First-principles data

ordered Cd0.5Zn0.5C2N2S2 (I-4, No. 82), +2.4% uniaxial strain along [001], other dimensions held | HSE06@PBE | computed band gap Eg 4.81 eV
Hg3GaN (Pm-3m) | r²SCAN | computed band gap Eg 0.00 eV
HfWO5 (Pmn21, No. 31), -1.5% uniaxial strain along [100], other dimensions held | HSE06@PBE | computed band gap Eg 2.49 eV
ordered Mg0.75Zn0.25O (Cmmm, No. 65), +2.4% biaxial strain in the (001) plane | HSE06+D3(BJ)-ATM | computed band gap Eg 4.85 eV
PbCdSeTe (R3m, No. 160), +2.4% biaxial strain in the (10-10) plane | GGA-PBEsol | computed band gap Eg 0.00 eV
ordered Ba0.5Sr0.5TiO3 (Cm, No. 8) | HSE03 | computed band gap Eg 3.25 eV [experiment: Ba0.5Sr0.5TiO3 (alloy, Pm-3m): optical gap 3.2 eV (film, spin-coated at 8000 rpm on Si(100), annealed 850 C, reflectance Tauc plot)]
NaCrSe2 (R-3m, No. 166) | HSE | computed band gap Eg 1.34 eV
WMoS2Se2 (P3m1) | HSE06@PBE | computed band gap Eg 1.10 eV [experiment: WMoS2Se2 (alloy, P63/mmc): optical gap 1.74 eV (nanostructure, UV-Vis absorbance)]
LaBiAl2O6 (R32, No. 155) | r²SCANh | computed band gap Eg 3.90 eV
HgZnSe2 (P3m1) | PBE0 | computed band gap Eg 1.46 eV
CrO3 (Ama2, No. 40), +3% uniaxial strain along [100], other dimensions held | PBE+D3(BJ) | computed band gap Eg 1.99 eV [experiment: unstrained CrO3 (Ama2): optical gap 2.0 eV (crystalline)]
GaCl2 (Pnna, No. 52), +1.5% biaxial strain in the (001) plane | r²SCAN | computed band gap Eg 4.00 eV
TiHf2NbSi4 (Pmmm, No. 47) | GGA-PBE | computed band gap Eg 0.00 eV
SnSiO4 (Cmmm), +1.2% biaxial strain in the (010) plane | revTPSS | computed band gap Eg 1.76 eV
ZrSe2 (P-3m1, No. 164), -2% uniaxial strain along [1-100] | HSE (remark: doubtful: the step to a band edge, which was taken from another method's bands, may not hold here) | computed band gap Eg 0.52 eV [experiment: unstrained ZrSe2 (1T, P-3m1): band gap 1.1 eV]
stishovite (SiO2) (P42/mnm, No. 136) | HSEsol | computed band gap Eg 7.08 eV [experiment: optical gap 8.75 eV (single crystal, 290 K, optical absorption threshold)]
In2GaAl3N6 (P31m, No. 157), P31m order with 33% unlike pairs | HSE | computed band gap Eg 2.29 eV
NbN (I41md) | HSE | computed band gap Eg 0.80 eV [experiment: NbN (Fm-3m): band gap 0 eV (a metal, no gap)]
ordered Mg0.2Zn0.8O (I-4m2, No. 119) | GGA-PBEsol | computed band gap Eg 0.99 eV [experiment: Mg0.2Zn0.8O (alloy, wurtzite, P63mc): optical gap 3.75 eV (film, 300 K, nominal composition, Mg fraction 0.1725 by EDX, Tauc plot of absorption)]
Cd2SnMgO4 (Pmm2, No. 25), +1.6% biaxial strain in the (001) plane, other dimensions held | rev-vdW-DF2 | computed band gap Eg 0.91 eV
ordered Sn0.5Ge0.5Bi2Se4, atomically thin sheet | HSE | computed band gap Eg 0.89 eV
TiGeSi2N4O2 (P1, No. 1), +2.4% uniaxial strain along [010], other dimensions held | GGA-PBEsol | computed band gap Eg 2.60 eV
Mg3Al2N4 (C2/c, No. 15), +3% uniaxial strain along [001] | PBE+D3(BJ) | computed band gap Eg 2.75 eV
W3Ge2Si4 (I4/mmm, No. 139) | revPBE | computed band gap Eg 0.00 eV